Simulation summary

CuCd2ScTe4 (space group I-42m, No. 121) by HSE06 hybrid DFT -> density 5.313 g/cm³, mean distance to the nearest neighbour 2.706 Å, lattice constant a 6.426 Å, lattice constant c 12.77 Å, mean distance from the Sc site to its 4 nearest neighbours 2.805 Å
NbAu2 (space group P6/mmm), -1.5% biaxial strain in the (11-20) plane by rev-vdW-DF2 -> volume 17.0 Å³/atom; vs measured: unstrained NbAu2 (P6/mmm): volume 16.89 Å³/atom (diffraction)
CF4 (space group Cmc21), at 3 GPa by r2SCAN+D3(BJ) -> volume 10.4 Å³/atom; vs measured: CF4 (C2/c) at ambient pressure: volume 13.32 Å³/atom (diffraction)
gamma-GaSe, 3 GPa by HSE06+D3 -> lattice constant a 3.703 Å, lattice constant c 23.07 Å, density 5.409 g/cm³, mean distance to the nearest neighbour 2.425 Å, shortest distance from Se to its first shell of neighbours 2.431 Å, longest distance from Se to its first shell of neighbours 2.433 Å; vs measured: GaSe (hexagonal) at ambient pressure: density 5.03 g/cm³ (300 K); GaSe (hexagonal, c = 23.86 polytype, R3m) at ambient pressure: a = 3.74, c = 23.86 Å
ilmenite-type LiNbO3 by GGA-PBEsol -> lattice constant a 5.193 Å, lattice constant c 14.16 Å, density 4.456 g/cm³, mean distance to the nearest neighbour 1.936 Å; vs measured: a = 5.212, c = 14.356 Å (powder, Powder X-ray Rietveld refinement); LiNbO3 (trigonal 3m, R3c): density 4.64 g/cm³ (single crystal)
Ba2CaSe3 (space group P-3m1, No. 164) by GGA-PBEsol -> elastic Debye temperature 237.1 K
Ba2GeO2S2 (space group P21/m) by MACE-MPA-0 (machine-learned potential) -> lowest optical phonon at the zone centre (negative if imaginary) 38.14 cm⁻¹
calcite-type FeBO3, +2% uniaxial strain parallel to [0001] by HSE06 hybrid DFT -> calculated band gap 3.49 eV
MoWIr4Ga2 (space group P4/mmm) by r2SCAN meta-GGA -> density of states within about 0.2 eV of the Fermi level 0.339 states/eV per atom
SO2Cl2 (space group Fdd2), at 2 GPa by ωB97X -> calculated smallest direct gap 11.19 eV
Co3CuSn4 (space group P3m1, No. 156) by HSE06 hybrid DFT -> density of states within about 0.2 eV of the Fermi level 0.409 states/eV per atom, spin polarisation near the Fermi level -18.90 %, largest spin moment on one atom 2.303 μB
CdAsI (space group P2_1/m, No. 11), under biaxial strain of -3% in the (001) plane by r2SCAN+D3(BJ) -> density of states within about 0.2 eV of the Fermi level 0.155 states/eV per atom, energy relative to the unstrained cell 9.249 meV/atom, mean in-plane stress, positive in tension -1.525 GPa